Computed values

Crystal & Symmetry & Case & Theory & Remark & Result & expt. \\
\hline
Heusler TiCo$_{2}$Sn(110) surface & - & d$_{slab}$ = 8.5 Å & r²SCAN & doubtful & calculated electronic band gap 0.00 eV & - \\
D023-ZrGa$_{3}$(100) surface & - & d$_{slab}$ = 4.0 Å & r²SCAN & - & work function φ 3.94 eV & - \\
hafnium zirconium nitride (HfZr$_{3}$N$_{4}$) & #187 & (11$\bar{2}$0)-oriented surface, d$_{slab}$ = 4.7 Å & GGA-PBEsol & - & surface energy γ 2.79 J m-2 & - \\
FeCl2 & P42/mnm & (100) surface, 5.9 Å film & GGA-PBE & not the ground state & surface energy γ 0.00 J m-2 & - \\
Na2PtO2 & Immm & - & HSE06@PBE & - & calculated electronic band gap 3.12 eV & - \\
L12 Fe$_{3}$Ge(111) surface & - & d$_{slab}$ = 8.4 Å & r²SCAN & - & work function φ 4.63 eV & - \\
B$_{12}$P$_{6}$As$_{3}$Bi$_{2}$Sb & #6 & - & PET-OMAD-S (machine-learned potential) & - & bulk modulus B$_{0}$ 136 GPa & - \\
aluminum gallium nitride (AlGa$_{3}$N$_{4}$) & - & nanosheet & GGA-PBE & doubtful: the cell and its end members may not have kept one structure & enthalpy of mixing from the two-dimensional end members AlN and GaN of the same structure type 2.513 meV/atom & - \\
tungsten molybdenum selenide (WMoSe$_{4}$) & #51 & nanosheet, 3 ML & r²SCAN & - & electron band mass 0.69 m₀ & - \\
tin silicide (SnSi$_{7}$) & #215 & - & BLYP & - & mixing enthalpy (reference states: Si and Sn, both in space group Fd$\bar{3}$m) 96.40 meV/atom & - \\
sodium barium nitride (NaBa$_{3}$N) & #194 & - & GGA-PBEsol & - & unit-cell parameter a 8.348 Å; c-axis lattice parameter 6.829 Å; density ρ 3.618 g/cm³; mean distance to the closest neighbouring atom 2.991 Å; minimum nearest-neighbour distance 2.692 Å & a = 8.441 Å \\
hexagonal close-packed rhodium metal(0001) surface & - & d$_{slab}$ = 13.2 Å & GGA-PBE & - & N(E) within ~0.2 eV of E$_{F}$ 1.969 states/eV per atom & - \\